DFT results

CaPdIn4 in Cmcm | r2SCAN | average volume per atom 23.6 Å³ per atom
CdBeS2 in I-42d | r2SCAN | r2SCAN electronic dielectric constant 5.36
La2Sn2O7 (lanthanum stannate) in #2, (10-1) face | r2SCAN | surface formation energy 0.92 J/m²
KAs in P212121 | r2SCAN | calculated Kane parameter Ep for the transition across the lowest direct bandgap 0.84 eV
InAl3As4 in P-43m | r2SCANh | calculated smallest direct band-gap energy Eg,dir 2.34 eV | calculated band gap with SOC 2.22 eV | mass density 4.29 g/cc | signed distance to the hull of all other phases (positive above) 12 meV/atom
Sc3Al5O12 in #230 | r2SCAN | r2SCAN BTE 4ph share of heat-carrying phonon scattering at T = 300 K 5.0 %
PbGa2O4 in #40 | r2SCANh (remark: without LO-TO splitting) | highest Γ-point phonon frequency 799 cm⁻¹
GaHf3N2 in #194, (10-11) face | r2SCAN | surface formation energy 1.92 J/m²
Na2PtO2 in #71, temperature: 300, mass of: Na, mass: 108.0 | Boltzmann equation in r2SCAN, with Na's mass set to 108 | average lattice thermal conductivity at 300 K (BTE, r2SCAN) with the atomic mass of one element changed 10.68 W/mK | largest eigenvalue of κ_lat (r2SCAN, phonon BTE, T = 300 K, one element's mass altered) 21.27 W/mK | lattice thermal conductivity along the least conductive direction at 300 K (BTE, r2SCAN, one element's atomic mass modified) 4.75 W/mK | lattice thermal conductivity anisotropy κ_max/κ_min at 300 K with one element's mass changed (BTE, r2SCAN) 4.48 | mean phonon thermal conductivity of the isotopically pure crystal at 300 K from the Boltzmann transport equation in r2SCAN, with the mass of one element altered 10.74 W/mK | mean phonon Γ/ω at 300 K (r2SCAN BTE, atomic mass of one species altered) 1.74 %
RbMg4As2P in #123, (001) face | r2SCAN+rVV10 | IP 2.76 eV
Ca3ZnAl4O10 in #29 | r2SCAN | formation energy -3.13 eV per atom
SmCoSi in #129 | r2SCAN | formation energy -0.69 eV per atom
YMg3Ga2 in #71 | r2SCAN | ρph(300 K) along the best-conducting direction (r2SCAN, SOC-corrected where applicable) 76.39 μΩ cm
CaAcZn2 in #225 | r2SCAN | modulus of rigidity (G) 24 GPa | Young's modulus E 60 GPa
K2Ga(CO3)(PO4) in P21/m | HSE06 with spin-orbit coupling | calculated VBM–CBM gap 6.00 eV
Sr3MgPd in Cm | r2SCAN, with independent particles | extinction coefficient κ of the film at a wavelength of 193 nm 0.98 | 193 nm refractive index (RI) of the film 0.77 | thickness for OD 3 at 193 nm 115 nm
Cu2InGaTe4 in I-4 | strained cells' levels (r2SCAN, without spin-orbit coupling) | CBM deformation potential E_def 6.5 eV
EuRu2CP in #63 | r2SCAN | mass density 8.78 g/cc | signed distance to the hull of all other phases (positive above) -3 meV/atom | cohesive energy per atom 5.78 eV per atom | Fermi-level density of states 0.72 per eV per atom
AlB2-type VB2 in P6/mmm | r2SCAN | electrical resistivity of a square nanowire 8 nm wide at 300 K (r2SCAN, with any SOC correction) 13.8 μΩ cm | Drude relaxation time at 300 K (r2SCAN, with any spin-orbit correction) 16.0 fs | Ziman resistivity ρe-ph at T = 77 K (r²SCAN plus SOC correction, if any) 0.31 μΩ cm | unscreened plasma frequency (r2SCAN, spin-orbit corrected where applicable) 6.16 eV | temperature coefficient of the phonon-limited resistivity at 300 K (r2SCAN, with any spin-orbit correction) 0.494 % per K | resistivity anisotropy ρ_max/ρ_min (r2SCAN, with any spin-orbit correction) 1.43
Ca2MgIrO6 in P21/c | Boltzmann equation in r2SCAN | coherence fraction κC/(κP + κC) at 300 K from r2SCAN BTE calculations 7.15 % | r2SCAN BTE mode-averaged phonon linewidth normalized by frequency at 300 K 1.97 %
LiCu2Ge in #225 | r2SCAN | modulus of rigidity (G) 45 GPa | Young's modulus E 118 GPa
TiV2O7 in #205 | DD-RSH-CAM | calculated lowest direct band-to-band transition energy minus band gap in DD-RSH-CAM 0.01 eV
B2 silver fluoride | PBE0 | average volume per atom 13.6 Å³ per atom [observed: AgF (Fm-3m): volume = 14.89 Å³/atom (diffraction)]
SmCo2B2 in #139 | r2SCAN+rVV10 (remark: 4f levels left out) | calculated VBM–CBM gap 0.00 eV
Sc5MgGa3 in #193, (11-22) face | r2SCAN | surface formation energy 1.37 J/m²
MnGaGe in P4/nmm | r2SCAN | formation energy -0.12 eV per atom
CsCrV2O7 in #13 | r2SCAN+U (remark: the magnetic order is undecided) | highest magnetic moment on any atom 2.37 Bohr magnetons | spontaneous magnetization 0.24 T | energy advantage of parallel spin alignment over the best alternative arrangement 0.0 meV per magnetic atom
Cd4BeTe5 in #82 | PBEsol, with HSE06's band energies | percentage of hole resistivity due to acoustic phonon scattering (rounded to the nearest 5%) 5 % | hole transport relaxation time τh 31 fs | c-axis hole mobility (tetragonal, trigonal or hexagonal crystal) 91 cm²/Vs | hole mobility along the highest-mobility axis (full matrix elements) 100 cm²/Vs | magnitude of the Seebeck coefficient at a hole concentration of 10¹⁸ cm⁻³ in that model 450 uV/K | HSE06 valence-band density-of-states mass 0.70 mₑ
HfZr3N4 in #166 | PBEsol | 300 K nanowire resistivity for a square cross section 8 nm on a side 20.5 μΩ cm
CaMn2F6 in #136 | r2SCAN+U | mass density 3.47 g/cc | signed distance to the hull of all other phases (positive above) 32 meV/atom
CuPt-ordered Ga2AsP in #160 | Boltzmann equation in r2SCAN+rVV10 | coherence fraction κC/(κP + κC) at 300 K from r2SCAN BTE calculations 0.19 % | ratio of κL in the most conductive direction to that in the least conductive at 300 K (Boltzmann transport, r²SCAN) 1.09 | r2SCAN BTE phonon thermal conductivity κph in the direction of poorest heat conduction at 300 K 40.50 W/mK | r2SCAN BTE mode-averaged phonon linewidth normalized by frequency at 300 K 0.57 % | orientation-averaged phonon thermal conductivity at 300 K from r²SCAN Boltzmann transport calculations 43.02 W/mK [observed: GaP0.5As0.5 (alloy, F-43m): thermal conductivity = 0.14 W/(cm K), or 14 W/(m K) (polycrystal, 273 K, Te-, Se- or Si-doped, n = 2-4e18 cm-3)]
kesterite Cu2ZnGeS4 in I-4 | HSE06 | calculated VBM–CBM gap 2.00 eV [observed: band gap = 1.85 eV (kesterite, direct)]